Simulation summary

HSE06+D3(BJ) gives InGaS3 (P63/mmc) a computed bandgap energy of 0.7 eV. Experiment gives InGaS3 (P61) a band gap of 2.73 eV (imaging spectroscopic ellipsometry).
LDA gives Na1 Sc1 Te2 (I4/mcm, no. 140) an electron band mass of 0.61 m0.
GGA-PBEsol gives Hf3TaFe8 (P3m1) a density of states within about 0.4 eV of the Fermi energy of 1.021 states/eV per atom, a near-EF spin polarization of -8.60 % and a largest single-site spin moment (m_max) of 1.719 Bohr magnetons. As measured, Hf3TaFe8 (P63/mmc) has an ordered moment of 1.02 μB (for Fe, 2 K, neutron powder diffraction).
GGA-PBEsol predicts that Hg1 Mg5 S1 Se3 Te2 (Cm, no. 8) (+2.4% biaxial strain in the (100) plane) has a lattice parameter a of 15.47 Å, a lattice parameter b of 4.419 Å, a c-axis lattice parameter of 10.47 Å, a theoretical density of 4.094 g/cc, an average distance from each atom to its closest neighbor of 2.598 Å and a shortest S nearest-neighbour distance of 2.496 Å.
GGA-PBE gives B2 NiZn an atomic volume of 12 Å3/atom. Experimentally, it has a volume of 12.30 Å³/atom (diffraction).
HSE06@PBE predicts that As5 Ga6 P1 (Cm, no. 8) (-1.5% biaxial strain in the (001) plane) has a computed lowest direct bandgap of 1.262 eV.
GGA-PBEsol gives CsCl-type MgTl (+0.75% biaxial strain in the (001) plane) a theoretical density of 7.956 g/cc, an average distance from each atom to its closest neighbor of 3.142 Å, a shortest Mg nearest-neighbour distance of 3.142 Å, a first-shell Mg bond distance (max.) of 3.142 Å and an εzz (z normal to the (001) plane) of -0.567 %.
optB88-vdW predicts that Li2 S4 Sc1 Ta1 (P2/m, no. 10) (-3% uniaxial strain along [010]) has a density of states within about 0.2 eV of the Fermi energy of 0.326 states/eV per atom.
rSCAN gives a sheet of Ga1 Ge1 Sb1 Te4 (remark: doubtful: the gap is so narrow that the bands may be crossed or inverted) a computed bandgap energy of 0.1 eV.
GGA-PBE gives zinc metasilicate (Pmn21, no. 31) an electron band mass of 0.42 m0.
PET-MAD-S 1.6+D3(BJ) (machine-learned potential) gives P1 Pb1 Sb1 Sn1 (R3m, no. 160) a softest optical mode frequency at q = 0 (negative if unstable) of 29.86 1/cm.
HSE predicts that Mn1 S2 Zn1 (Cm, no. 8) (+1% biaxial strain in the (001) plane) has a computed bandgap energy of 3.0 eV.
LDA gives wurtzite aluminum arsenide (+1.5% shear strain between [0001] and [11-20]) (remark: without LO-TO splitting) a highest optical phonon frequency at Γ of 363 1/cm. Experiment gives unstrained AlAs (zinc blende, F-43m) a highest zone-centre phonon of 363 cm⁻¹ (Raman).
PBE+D3 predicts that Mg3Cd2Zn3O8 (P3m1) (-1.5% uniaxial strain along [1-100]) has an electron band mass of 0.19 m0.
GGA-PBEsol predicts that N5 Nb3 Ta1 V1 (R3m, no. 160) (at 6 GPa) has a density of states within about 0.2 eV of the Fermi energy of 0.514 states/eV per atom.
HSE06@PBE predicts that Ag1 Cl2 Li1 (R-3m, no. 166) (-1.6% uniaxial strain along [1-100]) has a computed bandgap energy of 4.1 eV.
r²SCAN+rVV10 predicts that Ge1 Pd1 Pt1 Si1 (Pm, no. 6) (-1.2% uniaxial strain along [001]) has a density of states within about 0.4 eV of the Fermi energy of 0.249 states/eV per atom.
PET-OMat-S (machine-learned potential) gives Ir1 O3 Ru1 (R3c, no. 161) (remark: doubtful: it relaxed to a cell whose proportions differ from the given one's by over 8%) a modulus of rigidity (Hill average) of 59.66 GPa, a Young's modulus (Voigt–Reuss–Hill average) of 164.9 GPa, a single-crystal elastic constant C11 of 307.8 GPa, a single-crystal elastic constant C12 of 207.0 GPa, a single-crystal elastic constant C13 of 216.9 GPa and a single-crystal elastic constant C33 of 232.4 GPa.
PET-OMAD-S (machine-learned potential) gives Ge2 Pb1 Si1 (P-4m2, no. 115) (on the lattice of SnSiGe2) a single-crystal elastic constant C44 of 29.62 GPa.
GGA-PBE gives Ni1 Pd1 Si2 (P21/m, no. 11) (+4.5% biaxial strain in the (001) plane) an atomic volume of 14 Å3/atom.
GFN1-xTB (tight binding) gives Ga3 O7 P1 (R3m, no. 160) (+3% biaxial strain in the (0001) plane) an E_strained − E_unstrained of 14.00 meV per atom and an avg. in-plane stress (+ = tension) of 6.141 GPa.
MACE-MPA-0+D3(BJ) (machine-learned potential) gives Sr6PbSnO2 (P4/mmm) an atomic volume of 27 Å3/atom.
GGA-PBEsol gives C1 Hf2 N3 Nb2 (R-3m, no. 166) an atomic volume of 11 Å3/atom.
GGA-PBEsol predicts that Cd6Hg2S3Se5 (R3m) has an E_form of -0.4 eV atom⁻¹.